DFT results

VMnO2 in R-3m by r²SCAN+U → shear modulus G 73 GPa, Young's modulus E 193 GPa
Nb3PrO9 in Pna21 by r2SCAN → shear modulus G 89 GPa, Young's modulus E 228 GPa
In3Pt2RuLa3 in P-62m by LDA → shear modulus G 29 GPa, Young's modulus E 80 GPa
HfTi4N5 in I4/mmm by r2SCAN → shear modulus G 190 GPa, Young's modulus E 465 GPa [lab value: Ti0.8Hf0.2N (alloy, Fm-3m): Young's modulus 447 GPa (film, Berkovich nanoindentation)]
W2O3(PO4)2 in Pnma by r²SCAN+U → shear modulus G 36 GPa, Young's modulus E 92 GPa
Ba4Zr4Al14Te in P4/mmm by r2SCAN → shear modulus G 25 GPa, Young's modulus E 65 GPa
MnNbSi in P-62m by r2SCAN → shear modulus G 109 GPa, Young's modulus E 267 GPa
InSn4Te2 in R-3m by r2SCAN → shear modulus G 17 GPa, Young's modulus E 42 GPa
Rb2Zn3Sn2S8 in C2 by r2SCAN → shear modulus G 24 GPa, Young's modulus E 60 GPa
PtMgSi in P-62m by r2SCAN → shear modulus G 51 GPa, Young's modulus E 137 GPa
Co4Fe3V in R-3m by r2SCAN → shear modulus G 123 GPa, Young's modulus E 306 GPa
ScFeCa3Si3O12 in Ia-3 by r²SCAN+U → shear modulus G 84 GPa, Young's modulus E 213 GPa
LuYO3 in P63/mmc by r2SCAN → shear modulus G 67 GPa, Young's modulus E 176 GPa
In2Ag5Cu in P4/mmm by r2SCAN → shear modulus G 18 GPa, Young's modulus E 50 GPa
Bi2Si4O11 in P1 by r2SCAN → shear modulus G 12 GPa, Young's modulus E 25 GPa
AlBe2Rh in Fm-3m by r2SCAN → shear modulus G 51 GPa, Young's modulus E 139 GPa
Pd16Y6Si7 in Fm-3m by r2SCAN → shear modulus G 55 GPa, Young's modulus E 147 GPa
Ta2BiAg3Cs6Te12 in C2/c by r²SCAN+rVV10 → shear modulus G 6 GPa, Young's modulus E 16 GPa
Ag2Sr2SeSF2 in R3m by r²SCAN+rVV10 → shear modulus G 28 GPa, Young's modulus E 73 GPa
PoTeO4 in P21/c by r²SCAN+rVV10 → shear modulus G 37 GPa, Young's modulus E 93 GPa
Ga2Au3Ni6 in P-1 by r2SCAN → shear modulus G 37 GPa, Young's modulus E 102 GPa
MgNi3In2 in P-3m1 by r2SCAN → shear modulus G 46 GPa, Young's modulus E 123 GPa
Zr15Ag2Hg2Sb in R-3m by r²SCAN+rVV10 → shear modulus G 46 GPa, Young's modulus E 121 GPa
beta-gadolinium molybdate in P-421m by r2SCAN → shear modulus G 31 GPa, Young's modulus E 79 GPa